Computed values

compound; symmetry; case; experiment; functional; remark; result
WGe2SiO8; No. 71; under biaxial strain of -1.2% in the (001) plane; -; GGA-PBE; -; "density of states within about 0.4 eV of the Fermi energy 0.233 states/eV per atom; strain-induced change in total energy 5.251 meV per atom; average in-plane normal stress (+ tensile, − compressive) -6.794 GPa"
GeBi2Te4; -; atomically thin sheet; -; GGA-PBEsol; without LO-TO splitting; highest optical phonon frequency at Γ 157 cm⁻¹
orthorhombic platinum silicide; No. 62; under biaxial strain of -1% in the (001) plane; -; WC; -; density of states within about 0.2 eV of the Fermi energy 0.238 states/eV per atom
calcium fluoride; No. 62; -; CaF2 (Fm-3m): volume = 13.50 Å³/atom (100 K, diffraction); GGA-PBEsol; -; atomic volume 12 Å3/atom
delta-Sb2Te; -; +1% (0001) biaxial strain, out-of-plane dimension fixed; -; revPBE; doubtful; density of states within about 0.2 eV of the Fermi energy 0.073 states/eV per atom
Al6Ni2VTi3; No. 10; -; -; GGA-PBE; -; density of states within about 0.4 eV of the Fermi energy 0.678 states/eV per atom
Ga5AlP2As4; R3; -; -; GGA-PBEsol; -; atomic volume 22 Å3/atom
Ge7C5; No. 146; -; -; GGA-PBEsol; -; orientationally averaged effective hole mass (harmonic average) 0.287 m_0
ordered CdSe0.5Te0.5; No. 160; under biaxial strain of +1.2% in the (0001) plane; -; GGA-PBE; -; atomic volume 33 Å3/atom
WTaSi4; No. 65; with the lattice vectors of VWSi4; -; r²SCAN; -; density of states within about 0.2 eV of the Fermi energy 0.211 states/eV per atom
manganese; No. 229; -; Mn (body-centred cubic): density = 7.43 g/cm³; GGA-PBEsol; -; "crystal density 8.790 g/cm3; mean nearest-neighbour distance 2.380 Å; a-axis lattice constant 2.748 Å; mean distance between the manganese site and the 8 closest atoms 2.380 Å"
ZrNbCN; P4/mmm; -0.5% biaxial strain in the (001) plane; -; GGA-PBE; -; calculated E_gap 0.0 eV